Simulation summary

Mg2Sc2MoWO8 (C2/m)
functional: r2SCAN meta-GGA
remark: not the ground state; doubtful: the cells may be in different spin or electronic states, so their differences needn't come from the stated change
V/N: 11.6 Å³/atom

RbCsPdC$_2$ (#156)
functional: PET-OMAD-S (machine-learned potential)
min. optical phonon freq. at Γ (imag. as negative): 36.41 cm^-1

BaSrAu2Si4P6 (Pm)
functional: HISS
direction-averaged hole mass m$_h$ (harmonic mean): 0.386 m0
Hill shear modulus: 23.15 GPa
VRH Young's modulus: 59.41 GPa
maximum zone-centre phonon frequency ω$_{max}$ of the modelled cell: 539.1 cm^-1
energy relative to the composition-weighted average of BaAuSi$_2$P$_3$ and SrAuSi$_2$P$_3$ in their P21/m forms: 2.462 meV/atom
VRH Poisson's ratio: 0.283

HfSeH$_2$ (#160), -2.25% isotropic strain within the (0001) plane
functional: rev-vdW-DF2
V/N: 11.3 Å³/atom

Sc$_3$CuIn$_2$ (#123)
functional: r2SCAN meta-GGA
total magnetic moment per atom: 0.07 μ_B/atom

AlNiCu (#74)
functional: r²SCAN+rVV10
N(E) within ~0.2 eV of E$_F$: 0.478 states/eV per atom

WMoPt2 (Pmm2)
functional: EAM (force field)
remark: without LO-TO splitting
highest optical phonon frequency at Γ: 166 cm^-1

TaNb3Se2 (P4mm), -3% biaxial strain in the (001) plane
functional: vdW-DF-cx
N(E) within ~0.2 eV of E$_F$: 0.770 states/eV per atom
E$_{strained}$ − E$_{unstrained}$: 35.06 meV/atom
direction-averaged in-plane stress σ$_{ip}$ (positive for tension): -9.516 GPa

ZnSiN2 (R-3m), at 8 GPa
functional: DFT (PBEsol)
remark: without LO-TO splitting
highest optical phonon frequency at Γ: 750 cm^-1

L12 CrPt3 (Pm-3m), -1.5% biaxial strain in the (001) plane
functional: BEEF-vdW
remark: without LO-TO splitting
highest optical phonon frequency at Γ: 200 cm^-1

Ag$_3$In$_2$GaO$_6$ (#12)
functional: WC
remark: doubtful: it includes the strain energy of another functional's geometry
formation energy from the elements: -1.13 eV/atom

TaNb$_2$B$_6$ (#166)
functional: DFT-LDA
V/N: 8.9 Å³/atom

WTiSi$_3$C$_5$ (#156)
functional: r2SCAN meta-GGA
V/N: 11.4 Å³/atom

monoclinic GaTe
functional: rVV10
remark: without LO-TO splitting
highest optical phonon frequency at Γ: 261 cm^-1
experiment: highest zone-centre phonon 283 cm⁻¹ (monoclinic layered, single crystal, 300 K, micro-Raman)

ordered InP$_{0.5}$Sb$_{0.5}$ (#122)
functional: PET-MAD-S 1.6 (machine-learned potential)
V/N: 29.9 Å³/atom

CsB$_2$NbO$_6$ (#166)
functional: HSE06 hybrid DFT
theoretical direct band gap: 3.756 eV

ordered Sr$_{0.5}$Ca$_{0.5}$SnTeS (#10)
functional: vdW-DF2
V/N: 33.0 Å³/atom

AgLu$_2$AsSe$_2$ (#119)
functional: r²SCAN+SOC
electron effective mass: 0.88 m0

Pb$_3$CdSeTe$_3$ (#38)
functional: DFT-LDA
V/N: 30.3 Å³/atom

Co$_2$MnFe (#123)
functional: PBEsol+SOC
total magnetic moment per atom: 2.23 μ_B/atom

HfRuCoGa (#216)
functional: HSEsol
min. optical phonon freq. at Γ (imag. as negative): 191.5 cm^-1

BaNbP$_2$O$_8$ (#12), under uniaxial strain of +2.25% in the [100] direction, other dimensions fixed
functional: r2SCAN meta-GGA
E$_{strained}$ − E$_{unstrained}$: 1.601 meV/atom
tension-positive uniaxial stress: 1.605 GPa

ordered BaSi$_{0.75}$Ge$_{0.25}$O$_3$ (#1)
functional: MACE-MPA-0 (machine-learned potential)
formation energy from the elements: -2.95 eV/atom

ThCr2Si2-type BaRu$_2$As$_2$
functional: HSE06 hybrid DFT
N(E) within ~0.2 eV of E$_F$: 0.253 states/eV per atom